Computed values

We ran HSE06 on lanthanum yttriate (LaYO3) [#148] (at a pressure of 6 GPa) and found that its V/N is 15.2 Å³ per atom.
When VFe5S8 [Pm] (at 5 GPa) is calculated with optB88-vdW, the mean density of states in a window of roughly ±0.4 eV centred on EF is 0.708 states/eV per atom.
When Nb3ReS6Se2 [#44] is calculated with LDA, the calculated E_gap is 0.00 eV.
We ran r²SCAN on sigma-phase Ta2Al (+2.4% (001) biaxial strain, out-of-plane dimension fixed) and found that its mean density of states in a window of roughly ±0.4 eV centred on EF is 0.609 states/eV per atom and its mean in-plane normal stress in the tension-positive convention is 9.540 GPa.
When K2SiBr6 [I4/m] is calculated with r²SCAN, the optical reflectivity at a wavelength of 589 nm is 10.71 %, the refractive index at 589 nm is 1.973, the k at 589 nm is 0.001, the refractive index at 193 nm is 2.767 and the k at 193 nm is 0.429.
We ran r²SCAN on Nb11W [#65] and found that its mean density of states in a window of roughly ±0.4 eV centred on EF is 1.287 states/eV per atom, its Hill-averaged shear modulus GH is 28.80 GPa, its E_Hill is 82.13 GPa, its Poisson's ratio (Hill) is 0.426, its longitudinal sound velocity vl (polycrystalline) is 4.872 km s⁻¹ and its isotropic aggregate VS is 1.753 km s⁻¹.
When C6H4BCl3N2Se [#12] (at a pressure of 6 GPa) is calculated with PET-OMAD-S+D3(BJ) (machine-learned potential), the V/N is 10.8 Å³ per atom. Experimentally, C6H4BCl3N2Se (C2/m) at ambient pressure has a volume of 14.43 Å³/atom (296 K, diffraction).
We ran PBEsol on HfZr4C4O [I4/mmm] and found that its V/N is 12.5 Å³ per atom.
When IrRh3 [#221] is calculated with PBEsol, the V/N is 13.7 Å³ per atom.
When Au3Cu3Sn2 [#47] is calculated with PBEsol (remark: without LO-TO splitting), the ω_max(Γ) is 168 cm⁻¹.
When FeCo7 [#187] is calculated with MEAM (force field), the V/N is 11.2 Å³ per atom.
When CdCu [P4/mmm] is calculated with HSE06, the mean density of states in a window of roughly ±0.2 eV centred on EF is 0.208 states/eV per atom and the average Fermi velocity is 17.16 10⁵ m/s.